First-principles data

trigonal PbBiTeI₃ (P3m1, trigonal) by HSE06 -> calculated electronic band gap 1.8 eV
orthorhombic CsNbN₂ (Ima2, orthorhombic), NM calculation by r²SCAN -> calculated electronic band gap 2.1 eV
orthorhombic Cs₂SiSb₂ (Ibam, orthorhombic) by HSE06 -> calculated electronic band gap 1.2 eV
Ruddlesden-Popper Ba₂PbO₄ (I4/mmm, tetragonal) by HSE06 -> calculated electronic band gap 2.5 eV [measured: band gap = 1.45 eV (powder, diffuse reflectance)]
rhombohedral KNa₂Au₃P₂ (R-3m, rhombohedral) by optB86b-vdW -> calculated electronic band gap 0.4 eV
tetragonal Ba₂ZnF₆ (I4/m, tetragonal) by HSE06 -> calculated electronic band gap 7.7 eV
Li2PtP (F-43m) by PBEsol -> calculated electronic band gap 0.0 eV
tetragonal ordered Ba₀.₅Sr₀.₅Hf₀.₅Zr₀.₅O₃ (P4mm, tetragonal) by r2SCAN+rVV10 -> calculated electronic band gap 4.0 eV
triclinic La₃AsO₄(AsO₄)(N₃) (P1, triclinic) by r2SCAN+rVV10 -> calculated electronic band gap 4.0 eV
monoclinic ScTaC₂ (C2/m, monoclinic) by r²SCAN -> calculated electronic band gap 0.0 eV
Li2ZrS3 (C2/c) by r²SCAN -> calculated electronic band gap 1.5 eV
orthorhombic Ga₉As₇S₂Cl₂ (Cmc2₁, orthorhombic) by HSE06 -> calculated electronic band gap 1.7 eV